Simulation summary

PBEsol run on TiRhPtAu (Pmmm), constrained to the ZrRhPtAu lattice finished: lowest zone-center optical phonon frequency (negative if imaginary) = -46.32 cm-1
PBEsol run on MoZnAl2 (I-4m2) finished: lowest zone-center optical phonon frequency (negative if imaginary) = 151.7 cm-1
r2SCAN run on CdSnPAs (I2_12_12_1) finished: lowest zone-center optical phonon frequency (negative if imaginary) = 51.10 cm-1
PET-OMAD-S (machine-learned potential) run on Pb4CGe3 (P3m1) finished: lowest zone-center optical phonon frequency (negative if imaginary) = -46.74 cm-1
PBEsol run on Be2HgZnS4 (P3m1) finished: lowest zone-center optical phonon frequency (negative if imaginary) = 30.95 cm-1
r2SCAN run on CoSb2-type iridium pernitride, -1.2% strain applied along the [010] axis finished: lowest zone-center optical phonon frequency (negative if imaginary) = 177.8 cm-1
PET-OMAD-S (machine-learned potential) run on RhGe2 (Fm-3m), on the lattice of RhSn2 finished: lowest zone-center optical phonon frequency (negative if imaginary) = 78.52 cm-1
LDA run on CdGePAs (I2_12_12_1) finished: lowest zone-center optical phonon frequency (negative if imaginary) = 51.22 cm-1
PBEsol run on ordered LiCl0.75Br0.25 (Pm-3m), ε_biax = -1.2% in the (001) plane finished: lowest zone-center optical phonon frequency (negative if imaginary) = 89.95 cm-1
PET-OMat-S (machine-learned potential) run on bismuth oxysulfide (P-3m1) finished: lowest zone-center optical phonon frequency (negative if imaginary) = 64.65 cm-1
PET-OMat-S (machine-learned potential) run on LaCuSb (P6_3/mmc) finished: lowest zone-center optical phonon frequency (negative if imaginary) = 21.76 cm-1
r²SCAN+D3(BJ) run on 2H-SnS2 (P-3m1), at 1.5 GPa finished: lowest zone-center optical phonon frequency (negative if imaginary) = 214.2 cm-1, direction-averaged lattice contribution to the thermal conductivity at 300 K = 12.62 W m⁻¹ K⁻¹, κ_lat ⊥ c at 300 K = 16.95 W m⁻¹ K⁻¹, directionally averaged lattice thermal conductivity at 300 K without isotope scattering = 12.96 W m⁻¹ K⁻¹; vs experiment: SnS2 (P-3m1): thermal conductivity 3.45 W/(m K) (nanostructure, 16 nm, in the basal plane, 295 K, microfabricated thermoelectric measurement platform)
HSE06 run on Ca4Bi6O13 (Amm2), under an applied pressure of 10 GPa finished: lowest zone-center optical phonon frequency (negative if imaginary) = 57.40 cm-1
MACE-MPA-0 (machine-learned potential) run on Ti3Ir2NiZn3 (P-62m) finished: lowest zone-center optical phonon frequency (negative if imaginary) = 61.81 cm-1
PBEsol run on trirutile magnesium tantalate, ε_biax = +1.5% in the (001) plane finished: lowest zone-center optical phonon frequency (negative if imaginary) = 22.12 cm-1, ⟨ε∞⟩ = 5.115, long-wavelength refractive index n∞ averaged over polarisation directions = 2.262, ne − no = 0.090; vs experiment: unstrained MgTa2O6 (P42/mnm): refractive index 2.18 (along c, direct focusing in a polarizing microscope)
r2SCAN run on In2Al2PAs3 (R3m) finished: lowest zone-center optical phonon frequency (negative if imaginary) = 44.94 cm-1